Ca3V2O8 [C2/m] by DFT-HSE06 → computed electronic band gap 5.09 eV; vs observed: Ca3V2O8 (R3c): band gap = 3.55 eV (powder, UV-vis diffuse reflectance)
potassium tetrafluoroiodate(III) [I4/mcm, No. 140] by DFT-r2SCAN → electron eff. mass (ab plane) 1.0 m0, me*[001] 1.1 m0